{"formula": "trigonal InAuPdSn", "sg": "P3m1", "xc": "PBEsol", "volume [Å³/atom]": 20.8}
{"formula": "Si-I", "experiment": "volume = 20.02 Å³/atom (diffraction)", "xc": "LDA", "volume [Å³/atom]": 19.9}
{"formula": "tetragonal LaPS4", "sg": "I-4", "xc": "PET-OMat-S+D3(BJ) (machine-learned potential)", "volume [Å³/atom]": 20.7}
{"formula": "cubic LiAu5", "sg": "F-43m", "xc": "PET-OMat-S (machine-learned potential)", "volume [Å³/atom]": 19.4}
{"formula": "hcp Cd", "experiment": "volume = 21.59 Å³/atom (diffraction)", "xc": "MS2", "volume [Å³/atom]": 20.9}
{"formula": "Ge-I", "case": "at 1.5 GPa", "experiment": "Ge (Fd-3m) at ambient pressure: volume = 22.63 Å³/atom (298 K, diffraction)", "xc": "PBEsol", "volume [Å³/atom]": 22.3}
{"formula": "rhombohedral Al4C3", "sg": "R-3m", "experiment": "volume = 11.42 Å³/atom (diffraction)", "xc": "PET-OMat-S (machine-learned potential)", "volume [Å³/atom]": 11.7}
{"formula": "rocksalt TaC", "sg": "Fm-3m", "case": "+1.6% biaxial strain in the (001) plane", "experiment": "unstrained TaC (Fm-3m): volume = 11.04 Å³/atom (diffraction)", "xc": "PBE", "volume [Å³/atom]": 11.4}